AgMoZr6 (100) (C2/m) (t_film = 4.7 Å) was studied in r2SCAN+SOC, where its work function equals 3.82 eV. Within mBEEF, AlCuNi2 (100) (I4/mmm) (t_film = 5.6 Å) is found to have a work function of 4.69 eV. Within HSE06, tantalum dihydride (111) (Fm-3m) (t_film = 15.6 Å) is found to have a density of states within about 0.2 eV of the Fermi level of 0.311 states/eV per atom. Within r2SCAN+rVV10, Li substituting for Sn (LiSn) in 2H-tin(IV) sulfide (doped with 25% lithium) is found to have a lattice constant a of 3.801 Å, a lattice constant c of 5.143 Å, a mean distance from the doped site to its 6 nearest neighbours of 2.628 Å and a change in volume per atom of -9.411 %. Vanadium substituting for Sn in perovskite cadmium metastannate (1 of 8 replaced) was studied in N12, where its net spin moment of the cell equals 0.926 μB and its largest spin moment on one atom equals 0.880 μB. Within MACE-MPA-0 (machine-learned potential), rhombohedral trinickel diselenide (R32) is found to have a volume of 15.2 Å³/atom. Measurements on it find a volume of 15.21 Å³/atom (diffraction). Within optB88-vdW, Sn2Cu2InYS6 (C2) is found to have a volume of 21.4 Å³/atom. Within r2SCAN, NaGeBiTe3 (P3m1) is found to have a lattice constant a of 4.374 Å and a lattice constant c of 11.26 Å.